When Al2InRe (I4/mmm) is calculated with PBEsol+SOC, the calculated band gap is 0.00 eV.
When Ge2LaNi2Ta (P-3m1) is calculated with MACE-MPA-0 (machine-learned potential), the shear modulus (Hill average) is 59.03 GPa, the Young's modulus (Hill average) is 151.3 GPa, the elastic constant C11 is 226.8 GPa, the elastic constant C12 is 88.38 GPa, the elastic constant C13 is 68.34 GPa and the elastic constant C33 is 156.7 GPa.
When AlGeO8Y3 (Cm) is calculated with r2SCAN+rVV10 (remark: doubtful), the hole mass (harmonic mean over directions) is 2.519 m_e.
We ran PBEsol on AlCaCu2Ga (I-4m2) and found that its density of states within about 0.2 eV of the Fermi level is 0.468 states/eV per atom, its shear modulus (Hill average) is 33.65 GPa, its Young's modulus (Hill average) is 88.52 GPa, its elastic constant C11 is 117.4 GPa, its elastic constant C12 is 50.79 GPa and its elastic constant C13 is 67.06 GPa.
We ran LDA on Zr3Ti6CN2 (C2/m) and found that its volume is 14.6 Å³ per atom.
When AsLa2Te (R-3m) is calculated with PBEsol, the density of states within about 0.2 eV of the Fermi level is 0.440 states/eV per atom, the mean Fermi velocity is 5.431 10⁵ m/s, the shear modulus (Hill average) is 35.54 GPa, the Young's modulus (Hill average) is 90.43 GPa, the elastic constant C11 is 112.0 GPa and the elastic constant C12 is 33.71 GPa.
We ran PBEsol on C3MoTaW (P-6) (cell parameters taken from WMoCrC3) and found that its density of states within about 0.2 eV of the Fermi level is 0.325 states/eV per atom.
We ran PET-OMat-S (machine-learned potential) on InN2SiTi4 (P-6m2) and found that its lowest optical phonon at the zone centre (negative if imaginary) is 77.01 cm⁻¹.
When AlGa2NP2 (I-4m2) is calculated with HLE17, the hole mass (harmonic mean over directions) is 0.337 m_e.
We ran r2SCAN on RuO2 (P42/mnm) and found that its lattice constant a is 4.480 Å, its lattice constant c is 3.107 Å, its density is 7.088 g/cm³, its mean distance to the nearest neighbour is 1.934 Å, its shortest distance from O to its first shell of neighbours is 1.934 Å and its longest distance from O to its first shell of neighbours is 1.984 Å. Experimentally, it has a = 4.51, c = 3.11 Å (tetragonal) and a density of 7 g/cm³.
When delafossite AgAlO2 (R-3m) ((0001)-plane biaxial strain: +0.5%) is calculated with LDA, the volume is 10.7 Å³ per atom. In the lab, unstrained AgAlO2 (P63/mmc) shows a volume of 11.09 Å³/atom (diffraction).
When IrSn2 (I4/mcm) is calculated with r2SCAN, the density is 11.98 g/cm³, the mean distance to the nearest neighbour is 2.815 Å, the lattice constant a is 6.446 Å, the lattice constant c is 5.732 Å and the mean distance from the Ir site to its 10 nearest neighbours is 2.825 Å.